First-principles data

With r²SCAN, we obtain for B3 Ga4 N7 (space group R3, no. 146) a V/N of 8.8 Å³ per atom.
Calculations on Pb4 S1 Se4 Sr1 (space group Immm, no. 71) (under biaxial strain of -1% in the (100) plane) with r²SCAN yield a V/N of 28.9 Å³ per atom.
With r²SCAN, we obtain for ordered Rb0.5K0.5P3 (space group P4/nbm, no. 125) a V/N of 32.4 Å³ per atom.
Calculations on C8H8O2Te2 (space group P-1) (-0.5% biaxial strain in the (001) plane) with HSE06+D3 yield a V/N of 12.3 Å³ per atom.
Calculations on ordered ZrPtS3Te0.5Se0.5 (space group P1, no. 1) with rVV10 yield a V/N of 22.4 Å³ per atom.
Calculations on cesium uranate (space group Cmmm, no. 65) (under uniaxial strain of +3% in the [100] direction) with GGA-PBEsol yield a V/N of 26.5 Å³ per atom.
With PET-OMAD-S (machine-learned potential), we obtain for Al6 K1 (space group Pm-3m, no. 221) a V/N of 33.8 Å³ per atom.
With SevenNet-0 (machine-learned potential), we obtain for MgPd5Al4 (space group P4/mmm) a V/N of 15.0 Å³ per atom.
With HSE06, we obtain for Au1 Ba5 Zn4 (space group P4/mmm, no. 123) a V/N of 34.6 Å³ per atom.
Calculations on C2 Sn1 V4 Zn1 (space group P-6m2, no. 187) with GGA-PBEsol yield a V/N of 12.4 Å³ per atom.
Calculations on CePtGa2 (space group Cmcm) with GGA-PBEsol yield a V/N of 18.4 Å³ per atom.
With GGA-PBEsol, we obtain for Fe1 P2 Ru1 Sr1 (space group I-4m2, no. 119) a V/N of 16.9 Å³ per atom.
Calculations on Cu3 Pt4 (space group R3, no. 146) with MEAM (force field) yield a V/N of 13.9 Å³ per atom.
With r2SCAN+SOC, we obtain for Al1 Ge1 Pt5 (space group P4/mmm, no. 123) a V/N of 15.5 Å³ per atom.
With PET-OMat-S+D3(BJ) (machine-learned potential), we obtain for titanite-type CaGe2O5 (space group C2/c) a V/N of 11.6 Å³ per atom. Experiment gives CaGe2O5 (P1) a volume of 11.28 Å³/atom (diffraction).
With GGA-PBEsol, we obtain for scandium tantalate (space group Cmmm, no. 65) a V/N of 11.8 Å³ per atom.
Calculations on Ba1 F1 Ga1 O4 Pb2 (space group I4/mcm, no. 140) with SevenNet-l3i5+D3(BJ) (machine-learned potential) yield a V/N of 16.0 Å³ per atom.
Calculations on nickel diselenide (space group C2/m, no. 12) with GGA-PBEsol yield a V/N of 17.2 Å³ per atom. As measured, NiSe2 (Pa-3) has a volume of 17.65 Å³/atom (diffraction).
With PET-OMat-S (machine-learned potential), we obtain for Ir2 Sc1 Ti1 (space group P4/mmm, no. 123) a V/N of 16.1 Å³ per atom.
With r2SCAN50, we obtain for Cu3 Se2 Tl1 (space group C2/m, no. 12) a V/N of 20.4 Å³ per atom.
Calculations on Mn1 Ni6 Pd5 (space group Pmm2, no. 25) with GGA-PBEsol yield a V/N of 12.5 Å³ per atom.
With HSE06, we obtain for Cu2 La2 O5 (space group Pbam, no. 55) (under biaxial strain of +0.8% in the (100) plane) a V/N of 12.5 Å³ per atom. In experiments on unstrained Cu2 La2 O5 (Pbam), the volume is 12.53 Å³/atom (diffraction).
Calculations on fcc iridium (space group Fm-3m, no. 225) (under biaxial strain of +1.5% in the (110) plane) with optB88-vdW yield a V/N of 15.0 Å³ per atom. In experiments on unstrained Ir (Fm-3m), the volume is 14.15 Å³/atom (diffraction).
Calculations on ZnTeSe4 (space group P2/c) with GGA-PBEsol yield a V/N of 26.6 Å³ per atom.
With LDA, we obtain for As1 Li2 S4 Tl1 (space group I-42m, no. 121) (under biaxial strain of +1.5% in the (100) plane) a V/N of 21.0 Å³ per atom.
With mBEEF, we obtain for AuAgPd6In4 (space group P3m1) a V/N of 16.9 Å³ per atom.
With GGA-PBEsol, we obtain for Fe1 Ni1 Pt6 (space group P4/mmm, no. 123) a V/N of 14.1 Å³ per atom.
Calculations on As2 Cd2 Sr1 (space group P-3m1, no. 164) (under uniaxial strain of +1.6% in the [0001] direction) with r²SCAN yield a V/N of 26.2 Å³ per atom.
With MACE-MPA-0 (machine-learned potential), we obtain for CrO (space group P42/mmc) (-2.4% biaxial strain in the (001) plane) (remark: doubtful: it relaxed to a cell whose proportions differ from the given one's by over 8%) a V/N of 12.5 Å³ per atom.
Calculations on C40 tantalum digermanide with SCAN yield a V/N of 15.8 Å³ per atom. Experimentally, it has a volume of 15.79 Å³/atom (diffraction).
With PET-MAD-S 1.6 (machine-learned potential), we obtain for ordered Mg0.5Cd0.5TlF3 (space group P4/mmm, no. 123) (at 12 GPa) a V/N of 13.6 Å³ per atom.
With MACE-MPA-0 (machine-learned potential), we obtain for Co3 Fe1 Ni1 (space group Pmm2, no. 25) (remark: not the ground state) a V/N of 11.2 Å³ per atom.